crystal	symmetry	theory	result	experimental value
B4F2H5NaO8	P-1, triclinic	HSE06 hybrid DFT	calculated E_g 8.1 eV	-
BiMg2O4	Fd-3m	r2SCAN meta-GGA	compression modulus 134 GPa	-
AgAuZr4	P4/mmm, tetragonal	r2SCAN meta-GGA	nearest-neighbour Zr–Au distance 2.99 Å; nearest-neighbour Zr–Ag distance 3.02 Å	-
VSb2 (vanadium diantimonide)	Fddd, orthorhombic	r2SCAN meta-GGA	V 3d PDOS per atom integrated over occupied states 4.0; DOS-weighted average of E − E_F over occupied V 3d states -1.86 eV; Sb 5s PDOS per atom integrated over occupied states 1.7; DOS-weighted average of E − E_F over occupied Sb 5s states -9.71 eV; Sb 5p PDOS per atom integrated over occupied states 3.4; DOS-weighted average of E − E_F over occupied Sb 5p states -3.69 eV	-
I6K2LiNa3	C2/m, monoclinic	r²SCAN+rVV10	absolute value of eQV_zz/h at the lithium nucleus 0.016 MHz; frequency of the uppermost Li NQR line 0.008 MHz	-
CaIn3Mg	I-4m2, tetragonal	r2SCAN meta-GGA	reflectivity (450 nm) 63 %; reflectivity (550 nm) 59 %; reflectivity (633 nm) 61 %; reflectivity (650 nm) 60 %	-
AsSbSe3	P2_1/m, monoclinic	r²SCAN+rVV10	average volume per atom 26 Å3/atom	-
Ba2O18Pt7	P-1, triclinic	r2SCAN meta-GGA	E_f -1.0 eV per atom	-
C3H9Br3P2	P21/c	r²SCAN+rVV10	Br 4p-band center vs. VBM (occupied states) -1.89 eV	-
Cu2ZnTeO6	C2/c	r2SCAN meta-GGA	average electron effective mass 6.10 m0	-
Mg2Sr5Zn	Pbam, orthorhombic	r2SCAN meta-GGA	ω_p 1.38 eV; rms Fermi velocity ⟨v_F²⟩^(1/2) 2.13 ×10⁵ m/s; resistivity–mean free path product (ρλ) 62.2 ×10⁻¹⁶ Ω m²; minimum plasma frequency 1.17 eV; largest principal plasma frequency 1.63 eV; product of bulk resistivity and mean free path (ρ_0λ) along the optimal axis 49.9 ×10⁻¹⁶ Ω m²	-
MnGa2O4 (manganese gallium oxide)	I-4, tetragonal	HSE06 hybrid DFT	calculated E_g (direct) 2.98 eV	-
rhombohedral AlBiO3	R3c, rhombohedral	r²SCAN+SOC	valence-band spin splitting Δ_v 26 meV; conduction-band spin splitting 37 meV; conduction-band spin-splitting coefficient α 0.51 eV Å	-
H8Rb3Ta	C2/c, monoclinic	r2SCAN meta-GGA	average electron effective mass 1.00 m0	-
C2H2AgN3	P-1, triclinic	r²SCAN+rVV10	average volume per atom 11 Å3/atom	volume 12.23 Å³/atom (293 K, diffraction)
GaMg2Zn3	Fmmm, orthorhombic	r2SCAN meta-GGA	E_f -0.1 eV per atom	-
Hf3NZr	Cm, monoclinic	r2SCAN meta-GGA	nearest-neighbour Hf–N distance 2.19 Å; nearest-neighbour Zr–N distance 2.25 Å; nearest-neighbour Hf–Zr distance 3.16 Å	-
F7Fr3Pb2	I4/mmm, tetragonal	HSE06 hybrid DFT	calculated E_g (direct) 4.25 eV; calculated fundamental gap including spin–orbit effects 3.33 eV; calculated smallest direct gap including spin–orbit coupling (SOC) 3.33 eV	-
RuSc3Si3	Pnma, orthorhombic	r2SCAN meta-GGA	ħω_p (intraband, unscreened) 1.91 eV; minimum unscreened plasma energy over polarizations 1.22 eV; energy of the lowest plasmon mode 17.81 eV; solar absorptance at zero transmittance 49 %; visible light transmittance of a 10 nm film 28 %; width of the energy range where the principal components of Re ε differ in sign 0.00 eV	-
C2NbTi3	R-3m, rhombohedral	r2SCAN meta-GGA	average Bader volume of Ti 11.9 Å3; average Bader volume of Nb 18.6 Å3; average Bader volume of C 13.1 Å3	-
NpO8Te2Tl2	P-1, triclinic	r²SCAN+U	E_f -1.7 eV per atom	-
TlCe(SO4)2	R-3m	r²SCAN+U	calculated E_g 2.0 eV	-
Cu6FeS8Sn	F-43m, cubic	r2SCAN meta-GGA	density of states at the Fermi level 0.56 per eV per atom	-
LaO6TiV	P3, trigonal	r2SCAN meta-GGA	K/G 2.64; longitudinal wave speed c_L 6.43 km/s; transverse speed of sound 3.23 km/s; average sound speed v_avg 3.62 km/s; Debye temperature T_D 460 K; minimum lattice thermal conductivity κ_min 1.3 W/mK	-